DFT (PBEsol) gives rhombohedral ordered GeS₀.₂Se₀.₄Te₀.₄ (space group No. 160) (+2% biaxial strain in the (0001) plane, other dimensions held) (remark: without LO-TO splitting) a highest optical phonon frequency at Γ of 218 cm^-1.
MACE-MPA-0 (machine-learned potential) gives hexagonal Sr₂PtAl₂Ga (space group No. 187) (remark: without LO-TO splitting) a highest optical phonon frequency at Γ of 274 cm^-1.
DFT (PBEsol) predicts that cubic Ca₆ZrSe₈ (space group No. 225) (+2.4% biaxial strain in the (111) plane, other dimensions held) (remark: without LO-TO splitting) has a highest optical phonon frequency at Γ of 249 cm^-1.
DFT (PBEsol) gives cubic CaZnAgIn (space group No. 216) (remark: without LO-TO splitting) a highest optical phonon frequency at Γ of 207 cm^-1.
optB88-vdW predicts that CrB-type NbB (remark: without LO-TO splitting) has a highest optical phonon frequency at Γ of 576 cm^-1.
DFT (PBEsol) gives tetragonal ordered Mg₀.₂Cd₀.₄Hg₀.₄Se (space group No. 119) (remark: without LO-TO splitting) a highest optical phonon frequency at Γ of 289 cm^-1.
rVV10 gives orthorhombic P₃Cl (space group No. 36) (remark: without LO-TO splitting) a highest optical phonon frequency at Γ of 450 cm^-1.
hybrid DFT (HSE06) predicts that Re3N (space group P-6m2) (remark: without LO-TO splitting) has a highest optical phonon frequency at Γ of 557 cm^-1.
DFT (PBEsol) gives rhombohedral MgGeN₂ (space group No. 166) (remark: without LO-TO splitting) a highest optical phonon frequency at Γ of 670 cm^-1.
SevenNet-l3i5 (machine-learned potential) predicts that Hf2MoVN2 (space group Pm) (remark: without LO-TO splitting) has a highest optical phonon frequency at Γ of 522 cm^-1.
PET-OMat-S (machine-learned potential) gives tetragonal PtCu₄ (space group No. 87) (remark: without LO-TO splitting) a highest optical phonon frequency at Γ of 216 cm^-1.
DFT (r2SCAN) predicts that tetragonal RaAuSeF (space group No. 129) (-1% biaxial strain in the (110) plane) (remark: without LO-TO splitting) has a highest optical phonon frequency at Γ of 248 cm^-1.
DFT (PBEsol) predicts that rhombohedral Ag₄CaSb₂ (space group No. 166) (remark: without LO-TO splitting) has a highest optical phonon frequency at Γ of 166 cm^-1.
PET-OMat-S (machine-learned potential) predicts that cubic SrPdTe (space group No. 216) (remark: without LO-TO splitting) has a highest optical phonon frequency at Γ of 136 cm^-1.
DFT (LDA) predicts that monoclinic ordered Cd₀.₂₅Zn₀.₅Hg₀.₂₅Se₀.₂₅Te₀.₇₅ (space group No. 8) (remark: without LO-TO splitting) has a highest optical phonon frequency at Γ of 194 cm^-1.
Measurements on PtS2 (P-3m1) find a highest zone-centre phonon of 343 cm⁻¹ (film, Raman). MACE-MPA-0+D3(BJ) (machine-learned potential) predicts that 1T-PtS₂ (+2.25% shear strain between [1-100] and [0001]) (remark: without LO-TO splitting) has a highest optical phonon frequency at Γ of 326 cm^-1.
MACE-MPA-0 (machine-learned potential) gives tetragonal AgCuMgSnTe₄ (space group No. 82) (-1% uniaxial strain along [001]) (remark: without LO-TO splitting) a highest optical phonon frequency at Γ of 224 cm^-1.
DFT (r2SCAN) gives Ca2Ag6AlGa3 (space group P-6m2) (remark: without LO-TO splitting) a highest optical phonon frequency at Γ of 293 cm^-1.
HSE06+D3(BJ) predicts that tetragonal Nb₃S₂ (space group No. 139) (remark: doubtful: this method may have relaxed the cell to another structure than the given one; without LO-TO splitting) has a highest optical phonon frequency at Γ of 341 cm^-1.
DFT (LDA) gives rhombohedral ZrTe₂ (space group No. 166) (+1% biaxial strain in the (0001) plane, other dimensions held) (remark: without LO-TO splitting) a highest optical phonon frequency at Γ of 213 cm^-1.
PET-MAD-S 1.6 (machine-learned potential) predicts that SrIn4 (space group I4/mmm) (remark: without LO-TO splitting) has a highest optical phonon frequency at Γ of 177 cm^-1.
DFT (PBEsol) gives tetragonal ordered Sr₀.₅Ca₁.₅Zn (space group No. 99) (remark: without LO-TO splitting) a highest optical phonon frequency at Γ of 173 cm^-1.
DFT (PBEsol) gives TiPdAu2 (space group Pmmn) (remark: without LO-TO splitting) a highest optical phonon frequency at Γ of 221 cm^-1.
PET-MAD-S 1.6 (machine-learned potential) predicts that gamma′-TaCo₃ (-0.75% biaxial strain in the (001) plane) (remark: without LO-TO splitting) has a highest optical phonon frequency at Γ of 269 cm^-1.